Relaxed structures from a DFT study of vanadium (V, which isn't a vacancy) on Ti's site in SrTiO3 (Pm-3m)

They can include metastable forms and reference structures, such as a clean host or a free molecule. Learned potentials proposed many of the starting structures, and made any amorphous part.

A periodic cell (O36Sr12Ti11V, net moment 1 μB), relaxed in DD-RSH-CAM with forces of up to 0.16 eV/Å left:
60
Lattice="3.9067 7.8133 3.9067 3.9067 3.9067 -7.8133 -3.9067 7.8133 -3.9067" pbc="T T T"
V 1.95 13.672 -9.767
Sr 3.91 3.914 -7.808
O 1.983 5.858 -7.805
Sr 3.91 7.806 -7.809
O 1.964 9.758 -7.809
Sr 0.008 11.725 -7.819
Sr 3.898 11.726 -7.819
O 1.954 13.673 -7.792
Sr 3.898 15.617 -7.818
O 1.981 3.915 -5.857
O 0.023 5.849 -5.859
Ti 1.921 5.859 -5.855
O 4.012 5.856 -5.86
O 1.983 7.8 -5.859
O 5.857 7.835 -5.859
O 0.004 9.748 -5.874
Ti 1.947 9.767 -5.867
Ti 5.849 9.752 -5.854
O 1.941 11.715 -5.851
Ti 1.949 13.671 -5.874
Ti 5.858 13.671 -5.86
O 1.951 15.636 -5.852
O 3.908 17.572 -5.859
Ti -1.954 9.767 -5.846
O 3.901 9.779 -5.845
O 3.905 13.672 -5.842
Sr -0.004 3.904 -3.893
O 1.985 5.864 -3.918
Sr -0.018 7.826 -3.895
Sr 3.919 7.8 -3.917
O -1.952 9.765 -3.929
O 1.923 9.762 -3.898
O 5.858 9.776 -3.902
Sr -0.013 11.713 -3.9
Sr 3.904 11.719 -3.919
O 1.956 13.669 -3.899
Sr 3.902 15.629 -3.915
O 1.966 3.91 -1.963
O 0.007 5.846 -1.97
Ti -1.949 5.871 -1.959
O -1.948 7.791 -1.955
O 1.925 7.825 -1.956
O -0.098 9.77 -1.954
Ti 1.976 9.767 -1.958
O 3.886 9.778 -1.956
O 1.927 11.711 -1.959
O 0 13.681 -1.955
Ti 1.93 13.676 -1.959
O 1.956 15.617 -1.963
Ti 1.955 5.858 -1.946
O 3.904 5.877 -1.941
Ti 5.875 9.763 -1.947
O 1.943 5.867 -0.006
Sr 3.906 7.809 0.007
O 1.925 9.768 -0.009
O 5.857 9.77 -0.01
O 1.955 13.663 -0.007
O 3.909 9.768 1.935
O 1.954 7.821 1.952
O 1.953 11.714 1.953

A periodic cell (O36Sr12Ti11V, charge -1, net moment 2 μB), relaxed in DD-RSH-CAM with forces of up to 0.16 eV/Å left:
60
Lattice="3.9067 7.8133 3.9067 3.9067 3.9067 -7.8133 -3.9067 7.8133 -3.9067" pbc="T T T"
Sr 0.003 11.716 -11.706
O 1.952 11.67 -9.766
Sr 3.912 7.808 -7.803
O 1.961 9.757 -7.807
Sr -0.006 11.71 -7.815
O 1.948 13.669 -7.759
O -0.011 5.868 -5.858
Ti 1.979 5.86 -5.857
O 3.855 5.855 -5.859
O 1.946 7.818 -5.857
Ti 5.862 9.746 -5.854
O 0.005 9.768 -5.878
Ti 1.952 9.767 -5.864
O 3.9 9.779 -5.862
Ti 1.951 13.671 -5.894
O 3.906 13.669 -5.852
O 5.856 15.616 -5.86
O 3.904 17.571 -5.856
Ti -1.953 9.768 -5.826
O 1.946 11.713 -5.844
O 1.952 15.625 -5.847
O -1.95 9.77 -3.961
O 1.942 5.867 -3.902
Sr -0.007 7.816 -3.899
Sr 3.911 7.809 -3.916
O 1.963 9.759 -3.911
O 5.862 9.777 -3.906
Sr 0.004 11.728 -3.906
Sr 3.912 11.719 -3.909
O 1.954 13.667 -3.892
O 5.852 13.674 -3.909
Sr 3.909 15.625 -3.912
O 1.959 3.913 -1.97
O 0.005 5.846 -1.951
Ti -1.958 5.879 -1.96
Ti 1.953 5.858 -1.95
O 1.959 7.807 -1.957
V -1.954 9.766 -1.954
O 0.05 9.77 -1.955
Ti 1.926 9.765 -1.957
O 3.917 9.757 -1.956
O 1.967 11.719 -1.959
O 0.001 13.681 -1.958
Ti 1.966 13.677 -1.968
O 1.952 15.627 -1.967
O 3.901 5.857 -1.937
Ti 5.846 9.762 -1.939
O 5.844 11.72 -1.949
O 1.945 5.869 -0.007
Sr -0.005 7.817 -0.01
Sr 3.901 7.814 0.003
O 1.961 9.765 0.002
O 5.857 9.772 -0.015
Sr -0.003 11.721 -0.013
Sr 3.899 11.72 0.001
O 1.951 13.662 -0.001
O 3.906 9.77 1.945
O 1.955 3.956 1.953
O 1.958 7.823 1.954
Ti 1.952 9.766 1.952

A periodic cell (O36Sr12Ti11V, charge -2, net moment 3 μB), relaxed in DD-RSH-CAM with forces of up to 0.20 eV/Å left:
60
Lattice="3.9067 7.8133 3.9067 3.9067 3.9067 -7.8133 -3.9067 7.8133 -3.9067" pbc="T T T"
O 0.001 9.842 -9.705
O 2.039 9.813 -7.828
Sr 0.003 11.713 -7.839
O 1.863 13.6 -7.777
O 3.838 5.755 -5.964
O 0.005 9.67 -5.973
O 3.911 13.569 -5.958
Ti 1.977 5.848 -5.882
O 2.037 7.811 -5.935
Ti -1.952 9.762 -5.855
Ti 1.952 9.754 -5.878
Ti 1.946 13.657 -5.902
O 2.047 15.615 -5.931
O -0.014 5.95 -5.792
O 5.77 7.837 -5.815
O 3.905 9.854 -5.805
O 1.86 11.706 -5.811
O 5.768 15.61 -5.825
O -1.861 9.82 -3.979
O 2.028 5.909 -3.918
Sr -0.008 7.807 -3.921
Sr 3.912 7.8 -3.932
O 1.882 9.696 -3.932
O 5.949 9.817 -3.927
Sr -0.005 11.706 -3.919
Sr 3.903 11.708 -3.923
O 5.764 13.607 -3.932
O 2.035 13.717 -3.911
Sr 3.906 15.611 -3.93
O 3.921 9.654 -2.056
O 0.001 13.576 -2.052
O 2.048 3.899 -2.041
O 0.005 5.751 -2.045
Ti -1.958 5.868 -1.976
Ti 1.949 5.852 -1.974
O -1.862 7.768 -2.035
V -1.954 9.756 -1.972
Ti 1.927 9.758 -1.97
Ti 5.837 9.754 -1.958
O 2.06 11.712 -2.026
Ti 1.973 13.664 -1.986
O 0 2.036 -1.893
O 3.905 5.935 -1.877
O 1.871 7.795 -1.915
O 0.069 9.85 -1.885
O 5.754 11.706 -1.918
O 1.862 15.617 -1.92
Sr -0.007 3.896 -0.017
O 1.87 5.791 -0.022
Sr 0.002 7.801 -0.021
Sr 3.905 7.807 -0.013
O 5.781 9.702 -0.032
O 2.051 9.809 -0.012
Sr 0 11.714 -0.011
Sr 3.906 11.711 -0.021
O 1.867 13.602 -0.017
Ti 1.954 5.831 1.938
O 2.046 7.809 1.88
Ti 1.951 9.757 1.934
Sr 3.905 7.8 3.878

A periodic cell (O36Sr12Ti11V, charge -3), relaxed in DD-RSH-CAM:
60
Lattice="3.9067 7.8133 3.9067 3.9067 3.9067 -7.8133 -3.9067 7.8133 -3.9067" pbc="T T T"
Ti 1.937 9.778 -9.766
V 1.942 13.671 -9.767
O -0.014 9.871 -9.655
Sr 3.896 7.8 -7.795
O 2.067 9.777 -7.816
Sr -0.005 11.739 -7.825
O 1.836 13.666 -7.793
Sr 3.882 15.621 -7.816
O 3.825 5.751 -5.981
O -0.011 9.666 -5.987
O 3.901 13.556 -5.978
Ti 1.966 5.856 -5.861
O 2.04 7.822 -5.866
Ti 1.939 9.764 -5.858
Ti 5.848 9.752 -5.86
Ti 1.934 13.668 -5.877
Ti 5.845 13.672 -5.86
O 2.057 15.623 -5.869
O 5.739 7.835 -5.844
Ti -1.962 9.768 -5.841
O 3.897 9.886 -5.761
O 1.821 11.72 -5.846
O 5.727 15.626 -5.85
O -0.024 5.985 -5.746
O 2.047 5.866 -3.9
Sr -0.024 7.828 -3.889
Sr 3.902 7.796 -3.921
O -1.854 9.777 -3.927
O 1.845 9.759 -3.918
O 5.977 9.774 -3.914
Sr -0.026 11.698 -3.892
Sr 3.891 11.722 -3.899
Sr 7.803 11.723 -3.901
O 2.065 13.683 -3.902
O 5.712 13.665 -3.918
Sr 3.895 15.618 -3.907
O -0.011 5.747 -2.064
O 3.909 9.642 -2.075
O -0.007 13.567 -2.075
O 2.054 3.907 -1.959
Ti 1.938 5.859 -1.957
O -1.863 7.791 -1.96
Ti 1.914 9.766 -1.953
O 2.073 11.727 -1.962
Ti 1.954 13.673 -1.957
O 1.836 7.803 -1.941
Ti 5.832 9.762 -1.947
O 5.712 11.712 -1.943
O 1.823 15.632 -1.942
O -0.012 2.066 -1.846
O 3.897 5.964 -1.837
O 0.058 9.88 -1.837
O 1.826 5.849 -0.001
Sr -0.016 7.822 -0.018
Sr 3.887 7.818 0.006
O 2.086 9.775 0.008
O 5.732 9.758 -0.008
Sr 3.894 11.717 -0.003
O 1.819 13.667 0.006
O 2.06 7.812 1.945

A periodic cell (O36Sr12Ti11V, charge -3, net moment 4 μB), relaxed in DD-RSH-CAM with forces of up to 0.18 eV/Å left:
60
Lattice="3.9067 7.8133 3.9067 3.9067 3.9067 -7.8133 -3.9067 7.8133 -3.9067" pbc="T T T"
Ti 1.956 9.788 -9.752
V 1.943 13.665 -9.766
O -0.005 9.879 -9.634
O 2.085 9.781 -7.83
Sr -0.025 11.723 -7.821
Sr 3.915 11.713 -7.8
O 1.809 13.664 -7.771
Sr 3.885 15.636 -7.81
O 3.864 5.706 -6.014
O -0.088 9.608 -6.015
O 3.909 13.571 -5.984
O 2.073 7.744 -5.907
Ti 5.818 9.742 -5.87
Ti 1.938 9.769 -5.857
Ti 1.916 13.653 -5.889
Ti 5.855 13.672 -5.856
O 2.071 15.643 -5.877
Ti 1.984 5.879 -5.848
O 5.726 7.837 -5.833
Ti -1.931 9.782 -5.836
O 1.804 11.8 -5.83
O 5.73 15.625 -5.835
O -0.035 5.965 -5.749
O 3.966 9.913 -5.696
O 2.07 5.859 -3.985
Sr -0.022 7.808 -3.91
Sr 3.909 7.82 -3.924
O -1.835 9.755 -3.944
O 1.796 9.777 -3.894
O 6.003 9.778 -3.89
Sr -0.037 11.73 -3.886
Sr 3.898 11.735 -3.889
Sr 7.799 11.71 -3.918
O 5.709 13.646 -3.928
O 2.062 13.704 -3.896
Sr 3.889 15.607 -3.919
O -0.032 5.725 -2.081
O 3.902 9.657 -2.09
O 0.003 13.551 -2.058
O 2.054 3.835 -1.979
Ti 1.941 5.864 -1.955
O -1.823 7.764 -1.961
Ti 1.896 9.75 -1.963
Ti 5.831 9.764 -1.951
O 2.068 11.733 -1.967
O 5.719 11.691 -1.957
Ti 1.945 13.673 -1.961
O 1.813 7.898 -1.931
O 1.792 15.6 -1.94
O -0.029 2.066 -1.837
O 3.907 6.018 -1.824
O 0.029 9.909 -1.814
Sr -0.009 3.892 -0.008
Sr 3.895 7.825 0.021
O 5.699 9.73 -0.028
O 2.076 9.807 0.014
Sr 3.904 11.709 -0.013
O 1.822 13.653 0.002
O 1.817 5.855 0.077
O 2.081 7.838 1.944

A periodic cell (O36Sr12Ti11V, charge -3, net moment 2 μB), relaxed in DD-RSH-CAM with forces of up to 0.10 eV/Å left:
60
Lattice="3.9067 7.8133 3.9067 3.9067 3.9067 -7.8133 -3.9067 7.8133 -3.9067" pbc="T T T"
Ti 1.964 9.789 -9.749
O 1.947 9.763 -7.892
Sr 3.904 7.798 -7.801
Sr 0 11.72 -7.843
O 1.945 13.69 -7.777
O 3.869 5.828 -5.895
O 1.952 7.741 -5.886
O -0.017 9.746 -5.869
Ti 1.952 9.77 -5.862
O 5.854 11.733 -5.851
O 1.951 11.801 -5.852
Ti 1.939 13.657 -5.888
O 3.915 13.69 -5.858
O 1.956 15.643 -5.86
O 3.897 17.575 -5.88
Ti 1.984 5.877 -5.847
O 5.849 7.853 -5.842
Ti -1.941 9.782 -5.832
O 3.92 9.781 -5.842
O 0.019 13.698 -5.848
O 1.962 5.832 -3.975
Sr -0.007 7.806 -3.904
Sr 3.917 7.817 -3.916
O -1.94 9.75 -3.944
O 5.853 9.766 -3.896
Sr -0.006 11.718 -3.885
Sr 3.91 11.723 -3.899
O 1.95 13.692 -3.891
O 5.847 13.655 -3.932
Sr 3.905 15.62 -3.912
O 1.962 17.558 -3.921
O 1.953 9.794 -3.833
O 1.956 3.827 -1.964
O -0.021 5.839 -1.969
Ti 1.952 5.856 -1.953
O -1.942 7.773 -1.972
Ti 1.922 9.748 -1.972
V -1.953 9.765 -1.953
O 5.85 11.689 -1.973
Ti 1.965 13.672 -1.958
O 3.891 13.662 -1.966
O 1.952 15.613 -1.955
O 1.949 7.881 -1.927
O 0.038 9.797 -1.923
O 3.92 9.774 -1.934
Ti 5.847 9.764 -1.947
O 1.962 11.747 -1.931
O 0.002 13.681 -1.944
Sr 0.003 7.831 0.001
Sr 3.899 7.819 0.002
O 1.966 9.781 0.029
Sr 0.007 11.729 0.004
Sr 3.906 11.716 -0.011
O 1.951 13.675 -0.017
Sr -0.004 15.616 -0.003
O 1.938 5.862 0.072
Ti 1.943 5.838 1.939
O 1.957 11.705 1.943
O 3.903 9.749 1.953
Ti 1.954 9.768 1.95

A periodic cell (O36Sr12Ti11V, charge -3), relaxed in HSE06 with forces of up to 0.17 eV/Å left:
60
Lattice="3.9067 7.8133 3.9067 3.9067 3.9067 -7.8133 -3.9067 7.8133 -3.9067" pbc="T T T"
Ti 1.946 9.786 -9.76
V 1.94 13.669 -9.769
O -0.004 9.889 -9.619
Sr 3.906 7.795 -7.808
O 2.104 9.792 -7.829
Sr -0.023 11.723 -7.812
Sr 3.896 11.725 -7.815
O 1.795 13.657 -7.777
Sr 3.887 15.636 -7.811
O 3.855 5.689 -6.008
O -0.071 9.607 -6.035
O 3.907 13.564 -5.994
O 2.083 7.758 -5.906
Ti 5.813 9.745 -5.875
Ti 1.942 9.768 -5.857
Ti 1.926 13.65 -5.892
Ti 5.859 13.667 -5.857
O 2.076 15.64 -5.885
Ti 1.983 5.881 -5.84
O 5.718 7.826 -5.835
Ti -1.925 9.785 -5.839
O 1.803 11.786 -5.832
O 5.723 15.629 -5.83
O -0.032 5.979 -5.742
O 3.956 9.913 -5.688
O 2.068 5.864 -3.964
Sr -0.023 7.814 -3.914
Sr 3.9 7.808 -3.92
O -1.817 9.762 -3.941
O 1.787 9.765 -3.903
O 6.012 9.784 -3.888
Sr -0.019 11.726 -3.893
Sr 3.896 11.733 -3.889
Sr 7.804 11.713 -3.914
O 5.701 13.643 -3.93
O 2.068 13.706 -3.899
Sr 3.896 15.606 -3.927
O -0.024 5.726 -2.088
O 3.9 9.636 -2.102
O 0.004 13.536 -2.07
O 2.07 3.853 -1.976
Ti 1.941 5.864 -1.95
O -1.82 7.775 -1.967
Ti 1.898 9.747 -1.953
Ti 5.827 9.765 -1.95
O 2.084 11.736 -1.978
O 5.699 11.69 -1.951
Ti 1.945 13.677 -1.962
O 1.796 7.876 -1.932
O 1.783 15.601 -1.932
O -0.028 2.086 -1.827
O 3.897 6.022 -1.81
O 0.034 9.92 -1.811
Sr 3.894 7.821 0.023
O 5.688 9.729 -0.022
O 2.09 9.809 0.011
Sr 3.894 11.717 -0.01
O 1.812 13.643 0.006
O 1.801 5.853 0.063
O 2.098 7.837 1.946

A periodic cell (O36Sr12Ti11V, net moment 1 μB), relaxed in DD-RSH-CAM with forces of up to 0.19 eV/Å left:
60
Lattice="3.9067 7.8133 3.9067 3.9067 3.9067 -7.8133 -3.9067 7.8133 -3.9067" pbc="T T T"
Sr 0.014 11.727 -11.702
O 0.01 9.794 -9.767
O 1.953 11.824 -9.762
V 1.953 13.669 -9.765
O 1.957 9.793 -7.824
Sr 0.005 11.723 -7.821
Sr 3.892 11.729 -7.826
O 1.952 13.677 -7.791
Sr 3.894 15.617 -7.824
Ti 1.97 5.863 -5.862
O 3.887 5.864 -5.86
O 1.943 7.818 -5.866
O 3.918 9.738 -5.861
O 0.001 9.773 -5.868
Ti 1.953 9.771 -5.856
Ti 5.857 9.791 -5.857
O 1.966 11.715 -5.854
O 5.857 11.705 -5.854
Ti 1.954 13.673 -5.873
O 3.916 13.676 -5.857
Ti -1.952 9.767 -5.84
O 1.96 15.628 -5.849
O 1.952 1.959 -3.912
Sr 0.012 3.905 -3.914
O -1.956 5.892 -3.897
O 1.946 5.859 -3.9
Sr -0.004 7.819 -3.9
Sr 3.911 7.803 -3.914
O 5.862 9.738 -3.919
O -1.952 9.768 -3.926
O 1.959 9.769 -3.911
Sr -0.006 11.714 -3.899
Sr 3.899 11.722 -3.894
O 1.956 13.67 -3.901
O 5.857 13.678 -3.916
Sr 3.898 15.623 -3.899
O -1.949 3.924 -1.956
O 1.939 3.912 -1.96
Ti -1.95 5.821 -1.954
O -0.013 5.892 -1.952
Ti 1.958 5.859 -1.955
O 0.021 9.768 -1.952
O 3.912 9.767 -1.952
O -1.952 11.627 -1.956
O 5.85 11.721 -1.966
O -0.01 13.649 -1.952
Ti 1.954 13.672 -1.956
O 3.903 13.676 -1.954
O 1.947 15.628 -1.965
O 3.902 5.855 -1.944
O 1.964 7.811 -1.945
Ti 1.936 9.766 -1.949
Ti 5.856 9.764 -1.945
O 1.963 11.724 -1.94
Sr 0.013 3.893 0.011
O 1.948 5.837 0.013
Sr 3.916 7.817 -0.005
O 1.955 9.762 0.009
Ti 1.954 9.757 1.954
O 3.896 9.764 1.951
